Task: estimate the r2SCAN with spin-orbit coupling result for K2PtBi2 [Cmcm].
Answer: E_inv (r2SCAN, negative for inverted bands) 0.27 eV

Q: What does r2SCAN+rVV10 give for LiMgN [Pnma]?
A: The average volume per atom is 10.3 Å³ per atom.

Q: What does DFT (PBE) give for Fe2MnSi [Fm-3m]?
A: The highest magnetic moment on any atom is 2.45 μ_B, the volume magnetization μ0M is 0.00 T, the absolute value of the spin polarization at EF is 0.0 % and the energy advantage of parallel spin alignment over the best alternative arrangement is -11 meV per magnetic atom.
Measurements on Fe2MnSi (Fm-3m) find a saturation moment per atom of 0.6 μB (L2_1, 5 K, bulk, prepared at 900 C).

Q: What does r2SCAN+rVV10 give for Li2Mn2OSe2 [I4/mmm]?
A: The highest magnetic moment on any atom is 3.94 μ_B, the volume magnetization μ0M is 0.00 T and the energy advantage of parallel spin alignment over the best alternative arrangement is -164 meV per magnetic atom.

Task: estimate the DFT (PBE) result for Nb7Sb [P4/mmm].
Answer: formation energy from the elements -0.05 eV per atom

Task: estimate the r2SCAN meta-GGA result for CeRhAs [I4_1md].
Answer: average volume per atom 21.0 Å³ per atom
Measurements on CeRhAs (Pnma) find a volume of 19.92 Å³/atom (diffraction).

Q: What does r2SCAN+rVV10 give for ramsdellite-type TiO2?
A: The formation energy from the elements is -3.32 eV per atom.
Measurements on TiO2 (TiO2 type) find a formation enthalpy of -945 kJ/mol.

Task: estimate the PBEsol, Reuss's bound at 300 K result for BaPbAu4S4 [C2].
Answer: PBEsol Reuss bulk modulus KR at 300 K 24 GPa

Task: estimate the HSE06 hybrid DFT result for HfZrO2S2 [R-3m].
Answer: calculated bandgap 1.78 eV

Q: What does r2SCAN+rVV10 give for CuZnI3 [Cm]?
A: The incompressibility is 22 GPa.

Q: What does HSE06 hybrid DFT give for SrCuBSe3 [Cmcm]?
A: The average volume per atom is 25.9 Å³ per atom.

Task: estimate the DFT (PBE) result for Ta5W2Os2Cu [R-3m].
Answer: magnetization M 0.00 μ_B/atom